Simulation summary

Crystal, Space group, System, Method, Remark, Calculated energy gap [eV], measured
NiWF6, #148, -, HSEsol, -, 1.94, -
LaAgSb, P-6m2, -, r2SCAN, -, 0.00, -
Au3Cu, #194, -, r²SCAN+rVV10, -, 0.00, "Au3Cu (ordered L1_2, Pm-3m): band gap = 0 eV (metallic, no gap)"
SrCa2LaNi, #123, -, HISS, -, 0.00, -
MgZnSn2As4, #82, at the lattice parameters of MgCdSn2As4, HSE06, -, 0.61, -
CsRb5Au2Br4, #12, (001) plane strained biaxially by -0.5%, evGW@r²SCAN, -, 6.01, -
Ga2AlBP4, #38, -4.5% [010] uniaxial strain, DD-RSH-CAM, -, 1.32, -
AlB2N3, Cmc21, +3% biaxial strain in the (001) plane, HSE06, -, 5.54, -
monoclinic silicon arsenide, -, under 6 GPa pressure, HSE06+D3(BJ), -, 0.50, "SiAs (C2/m) at ambient pressure: band gap = 1.45 eV (powder, diffuse reflectance)"
potassium azide, #166, -, evGW0@r²SCAN, -, 7.41, -
Zn2Ge, #225, -, HSE06, -, 0.00, -
V2S3, R-3c, at 6 GPa, HSE06, -, 0.00, -
bixbyite In2O3, Ia-3, +3% biaxial strain in the (111) plane, HSE06, -, 2.37, unstrained In2O3 (Ia-3): band gap = 2.8 eV (indirect)
Ga2Si2O7, #227, -, r²SCAN0+SOC, -, 4.83, -
AlB3N4, #215, -, TASK, -, 4.73, -
lithium hydrogen selenide, #9, "+1.6% strain along the [001] axis, no transverse cell relaxation", HSE06, -, 3.87, -
Sr3PbSe4, #123, "+1% (001) biaxial strain, out-of-plane dimension fixed", HSE06, -, 1.82, -
MgZrPdZn, #216, -, OFR2, -, 0.00, -
Zn5S4Te, #156, -1% [1-100] uniaxial strain, rev-vdW-DF2, -, 0.00, -
KTaAs2, #122, -, PBEsol+SOC, -, 0.58, -
cadmoselite (cadmium selenide), -, -, r2SCAN, -, 1.10, band gap = 1.74 eV (300 K)
Hg2Pb2Te3Se, #42, -, MGGAC, -, 0.64, -
KI2, C2/m, -, HSE06, -, 2.75, -
SrCdH2O2F2, #6, -, HSE06, -, 4.93, -
TiZn2Ge, #123, -, r²SCAN+SOC, -, 0.00, -
La4N2S3, #15, -1.5% [010] uniaxial strain, DD-PBE0, -, 2.73, -
TiAl2, #11, -, HISS, -, 0.00, -
LaNbGe, #129, -, HSE06, -, 0.00, -
MgB2C2, #58, +3.6% [010]/[001] shear strain, SCAN0, "doubtful: the step to a band edge, which was taken from another method's bands, may not hold here", 3.12, -
Ga2NAs, #156, (0001) plane strained biaxially by +0.5%, HSE06, -, 0.00, -
Sr4O3, #215, -, evGW0@r²SCAN, -, 0.98, -
Ga2SeS2, #44, -, BEEF-vdW, -, 0.55, -